crystal & symmetry & case & method & remark & result & experimental value \\
\hline
Cd2SbO2(PO4) & Cmc21 & - & r2SCAN meta-GGA & - & E$_{hull}$ (compound itself excluded from the hull) -2 meV/atom & - \\
Ac2Ni8In2H & C2 & no spin & r2SCAN meta-GGA & - & ΔE$_f$ -0.2 eV per atom & - \\
La2 Li1 O4 Rb1 & R3m & - & r2SCAN meta-GGA & - & total magnetic moment per atom 0.0 μ_B/atom & - \\
Ge1 Hf2 O6 & I4$_1$/a & - & r2SCAN meta-GGA & - & self-trapping energy E$_{ST}$ of a hole 0.63 eV; STH level depth 1.76 eV & - \\
Ni1 Rh1 Si1 & P-62m & (11-21) surface & RPBE & - & RPBE adsorption energy of C 2.38 eV & - \\
KNdTe4 & P4/nbm & - & r2SCAN+rVV10 & - & atomic volume 35 Å³ per atom & volume 34.78 Å³/atom (diffraction) \\
4H-SiC with aluminum doping of 10^18.7 cm⁻³ for a growth temperature of 1500 °C and an anion share of 0.8 & - & - & r2SCAN & an upper limit & log₁₀ of the concentration of compensating charges in cm⁻³ 12 & - \\
Ge2 Ir1 Pr1 & Immm & - & r2SCAN meta-GGA & - & atomic volume 20 Å³ per atom & - \\